{"formula": "NaLi2BiBr6", "sg": "R-3", "case": "+1.5% biaxial strain in the (0001) plane", "xc": "GGA-PBEsol", "softest optical mode frequency at q = 0 (negative if unstable) [cm⁻¹]": 47.09, "average ε∞": 3.782, "directionally averaged long-wavelength refractive index": 1.945, "birefringence (ne − no)": -0.221}
{"formula": "CdSnF6", "sg": "Fm-3m", "xc": "PBEsol+D3(BJ)-ATM", "softest optical mode frequency at q = 0 (negative if unstable) [cm⁻¹]": -55.41, "average ε∞": 2.145, "directionally averaged long-wavelength refractive index": 1.465, "birefringence (ne − no)": 0.000}
{"formula": "Ga5PAs4", "sg": "I-4m2", "xc": "r2SCAN+D3(BJ)", "cell volume per atom [A^3/atom]": 21.9}
{"formula": "Eu2CuZn", "sg": "R3m", "xc": "rVV10", "formation energy [eV/atom]": -0.19}
{"formula": "Ga4CO4", "sg": "I-4", "xc": "DD-PBE0+SOC", "calculated Eg (direct) [eV]": 4.189}
{"formula": "Mn4Ni4BiSb3", "sg": "P-43m", "xc": "r²SCAN", "remark": "without LO-TO splitting", "highest optical phonon frequency at Γ [cm⁻¹]": 233}
{"formula": "indium(II) telluride (InTe)", "sg": "Fm-3m", "case": "-2% uniaxial strain along [111]", "xc": "r²SCAN", "cell volume per atom [A^3/atom]": 30.0, "experiment": "unstrained InTe (Fm-3m): volume 29.22 Å³/atom (diffraction)"}
{"formula": "barium zirconium oxide (BaZrO3)", "sg": "Cmmm", "xc": "MACE-MPA-0 (machine-learned potential)", "cell volume per atom [A^3/atom]": 15.9, "experiment": "BaZrO3 (Pm-3m): volume 14.73 Å³/atom (diffraction)"}